r2SCAN+rVV10 predicts that Rb2TeSe4 (space group C2/m) has a phonon free energy Fph(50 K) of 17 meV/atom, a phonon free energy Fph(100 K) of 9 meV/atom, a phonon free energy Fph(200 K) of -22 meV/atom, a phonon free energy Fph(298 K) of -64 meV/atom, a phonon free energy Fph(600 K) of -239 meV/atom and a phonon free energy Fph(1000 K) of -531 meV/atom.

r2SCAN+rVV10 gives BaAl2S4 (space group Cccm) (at 300 K) a 50% thermal conductivity accumulation frequency at 100 nm grain size of 107 cm⁻¹ and a 90% thermal conductivity accumulation frequency at 100 nm grain size of 272 cm⁻¹.

r2SCAN+rVV10 gives Ba2AlGeP (space group P21/m) (at 600 K) a median MFP of heat-carrying phonons of 12 nm, a median group velocity vg of the heat carriers of 1.8 km/s and a thermal-conductivity-weighted median phonon lifetime of 6.1 ps.

r2SCAN+rVV10 and r2SCAN gives SrLaAgSeS2 (space group Cmcm) a ⟨ħω_LO⟩ of 27 meV.

HSE06 + spin-orbit coupling predicts that holes in Ba2PtZrO6 (space group Fm-3m) has a thermoelectric power at 300 K and a carrier density of 1e+18 cm⁻³ of 695 μV K⁻¹, a thermoelectric power at 300 K and a carrier density of 1e+19 cm⁻³ of 497 μV K⁻¹, a thermoelectric power at 300 K and a carrier density of 1e+20 cm⁻³ of 301 μV K⁻¹ and a thermoelectric power at 300 K and a carrier density of 1e+21 cm⁻³ of 128 μV K⁻¹.

DFT (r2SCAN) predicts that BaNd2ZnO5 (space group I4/mcm) (at 600 K) has a κL along a in a single 100 nm grain of 1.6 W/m·K, a κL ∥ b (within one 100 nm grain) of 1.6 W/m·K and a c-axis lattice thermal conductivity of a single 100 nm grain of 1.7 W/m·K.

r2SCAN+U predicts that LaMnF5 (space group C2/c) has a 1D u_rms(La) at 298 K of 0.090 angstrom, a 1D u_rms(Mn) at 298 K of 0.095 angstrom and a 1D u_rms(F) at 298 K of 0.167 angstrom.

r2SCAN+U and HSE06 gives YVF5 (space group C2/c) an ε(0) of 5.9.

DFT (r2SCAN) gives La2Al2GeS8 (space group Cmc21) a powder SHG coefficient of 3.10 pm/V, a largest second-harmonic generation d coefficient for all-parallel polarisations of 5.94 pm/V and a Miller coefficient of 0.026 pm/V.

DFT (r2SCAN) gives GeTe2F12 (space group Pnnm) a frequency of the highest polar LO mode of 700 cm⁻¹.

r2SCAN+rVV10 predicts that Lu2MnSe4 spinel (at 300 K) has a median MFP of heat-carrying phonons of 110 nm, a median group velocity vg of the heat carriers of 1.8 km/s and a thermal-conductivity-weighted median phonon lifetime of 52 ps.

r2SCAN+rVV10 gives HgZn2Te3 (space group Cc) (remark: without LO-TO splitting) a highest phonon wavenumber at q = 0 (without LO–TO splitting) of 186 cm⁻¹.

DFT (r2SCAN) gives Pb3(PO4)2 (space group C2/c) a cv at 298 K of 0.289 kJ/(kg K).

r2SCAN+rVV10 gives Bi2ZnO4 (space group C2/m) an average volume per atom of 14.7 Å^3/atom.

DFT (r2SCAN) gives BeGeAsP (space group Cc) a pressure coefficient dω/dp of the highest optical phonon of 11.6 cm-1/GPa, a Grueneisen coefficient of the highest-lying vibrational mode of 1.65, a minimum Grüneisen coefficient of vibrational modes with wavenumbers of at least 50 cm-1 of -0.5 and a bulk modulus B of 84 GPa.

r2SCAN+U gives ZnVO(PO4) (space group C2/c) an average on-site harmonic force constant for zinc of 176 N/m, an average on-site harmonic force constant for vanadium of 333 N/m, an average on-site harmonic force constant for phosphorus of 968 N/m and an average on-site harmonic force constant for oxygen of 324 N/m.

HSE06 + spin-orbit coupling gives free carriers (electrons) in RbSH (space group P21/m) a (S²σ/τ)_max at T = 300 K of 2.6 ×10¹⁰ W/(m K² s), a (S²σ/τ)_max at T = 600 K of 7.1 ×10¹⁰ W/(m K² s) and a (S²σ/τ)_max at T = 900 K of 18 ×10¹⁰ W/(m K² s).

r2SCAN+rVV10 predicts that ordered Mg0.5Zn0.5Se (space group P-4m2) has a largest phonon frequency in the Brillouin zone of 351 cm⁻¹, a maximum longitudinal phonon frequency at the Gamma point of 351 cm⁻¹, an average phonon frequency ⟨ω⟩ of 174 cm⁻¹, a Debye temperature ΘD based on the mean phonon frequency ⟨ω⟩ of 335 K, a widest phononic band gap of 52 cm⁻¹ and a zero-point energy (ZPE) of 32.4 meV/atom.

r2SCAN + spin-orbit coupling gives holes in BiInS3 (space group Pnma) a (S²σ/τ)_max at T = 300 K of 22 ×10¹⁰ W/(m K² s), a (S²σ/τ)_max at T = 600 K of 38 ×10¹⁰ W/(m K² s) and a (S²σ/τ)_max at T = 900 K of 45 ×10¹⁰ W/(m K² s).

DFT (r2SCAN) predicts that BaW2TeO9 (space group P21) has a 1D u_rms(Ba) at 298 K of 0.115 angstrom, a 1D u_rms(W) at 298 K of 0.076 angstrom, a 1D u_rms(Te) at 298 K of 0.081 angstrom and a 1D u_rms(O) at 298 K of 0.104 angstrom.

HSE06 + spin-orbit coupling gives electrons in BaY2MgO5 (space group Immm) a thermoelectric power at 900 K and a carrier density of 1e+18 cm⁻³ of -605 μV K⁻¹, a thermoelectric power at 900 K and a carrier density of 1e+19 cm⁻³ of -408 μV K⁻¹, a thermoelectric power at 900 K and a carrier density of 1e+20 cm⁻³ of -218 μV K⁻¹ and a thermoelectric power at 900 K and a carrier density of 1e+21 cm⁻³ of -82 μV K⁻¹.

r2SCAN+U gives BiFeO3 (space group C2/c) (at 300 K) a lattice thermal conductivity κL of 1.9 W/m·K, a kL (no isotope scattering) of 1.9 W/m·K, a lattice thermal conductivity including grain-boundary scattering (100 nm grains) of 1.6 W/m·K, a thermal diffusivity of the lattice of 0.69 mm²/s, an isochoric heat capacity Cv of 2.74 MJ/(m³ K) and a heat-capacity-weighted anharmonic linewidth-to-frequency ratio in percent of 4.8. Experiment gives BiFeO3 (R3c) a thermal conductivity of 2.17 W/(m K) (295 K, optothermal Raman thermometry).

DFT (r2SCAN) predicts that AgZnGaF6 (space group P-31c) has a shortest Ga–F distance of 1.90 angstrom, a shortest Zn–F distance of 2.03 angstrom and a shortest Ag–F distance of 2.47 angstrom.

r2SCAN + spin-orbit coupling gives holes in Ba2SrMoO6 (space group I4/m) (remark: The holes are so heavy that they may hop rather than move in bands, which the calculation assumes) a thermoelectric power at 900 K and a carrier density of 1e+18 cm⁻³ of 882 μV K⁻¹, a thermoelectric power at 900 K and a carrier density of 1e+19 cm⁻³ of 684 μV K⁻¹, a thermoelectric power at 900 K and a carrier density of 1e+20 cm⁻³ of 486 μV K⁻¹ and a thermoelectric power at 900 K and a carrier density of 1e+21 cm⁻³ of 288 μV K⁻¹.

DFT (r2SCAN) gives Ba3CrO6 (space group Cmc21) a powder SHG coefficient of 18.2 pm/V, a largest second-harmonic generation d coefficient for all-parallel polarisations of 38.8 pm/V and a Miller coefficient of 0.682 pm/V.

DFT (r2SCAN) predicts that β-NaFeO2-type LiGaSe2 (remark: signs depend on the cell's orientation) has a d33 (SHG) of 19.7 pm/V, a d31 (SHG) of -8.78 pm/V and a d32 (SHG) of -7.69 pm/V.

DFT (r2SCAN) predicts that ErPdTl (space group P-62m) has a 1D u_rms(Er) at 0 K of 0.037 angstrom, a 1D u_rms(Pd) at 0 K of 0.041 angstrom and a 1D u_rms(Tl) at 0 K of 0.034 angstrom.

r2SCAN+U predicts that PtCrSbO6 (space group P42nm) has a 1D u_rms(Pt) at 0 K of 0.023 angstrom, a 1D u_rms(Cr) at 0 K of 0.034 angstrom, a 1D u_rms(Sb) at 0 K of 0.027 angstrom and a 1D u_rms(O) at 0 K of 0.052 angstrom.

DFT (r2SCAN) gives Li3TaO4 (space group P2/c) a wavenumber ν̃ of the most intense IR line of 251 cm⁻¹, a highest infrared intensity among the vibrational modes of 1093 km/mol, a total integrated IR intensity of 6169 km/mol and a frequency of the highest polar LO mode of 830 cm⁻¹.

r2SCAN + spin-orbit coupling gives ordered Sr0.5Ca0.5MgSn (space group P3m1) (remark: The undoped crystal's own electrons and holes change the coefficient by 10 μV/K or more up to 10²⁰ per cm³ at 300 K, up to 10²⁰ at 600 K and up to 10²⁰ at 900 K, and the second set's often at heavier doping and lower temperature too. Those values, of which some even have their sign reversed, hang on the overlap, and on giving electrons and holes the same relaxation time. r2SCAN can close a real gap. HSE06 gives these bands no gap) a thermoelectric power of the undoped crystal at 300 K of -26 μV K⁻¹, a thermoelectric power of the undoped crystal at 600 K of -42 μV K⁻¹ and a thermoelectric power of the undoped crystal at 900 K of -50 μV K⁻¹.

HSE06 + spin-orbit coupling predicts that Pt3Sb (space group I4/mmm) has a thermoelectric power of the undoped crystal at 300 K of -5 μV K⁻¹, a thermoelectric power of the undoped crystal at 600 K of -7 μV K⁻¹ and a thermoelectric power of the undoped crystal at 900 K of -4 μV K⁻¹.

HSE06 + spin-orbit coupling gives free carriers (electrons) in Ag5BiF8 (space group I-4m2) a thermoelectric power at 300 K and a carrier density of 1e+18 cm⁻³ of -588 μV K⁻¹, a thermoelectric power at 300 K and a carrier density of 1e+19 cm⁻³ of -390 μV K⁻¹, a thermoelectric power at 300 K and a carrier density of 1e+20 cm⁻³ of -196 μV K⁻¹ and a thermoelectric power at 300 K and a carrier density of 1e+21 cm⁻³ of -47 μV K⁻¹.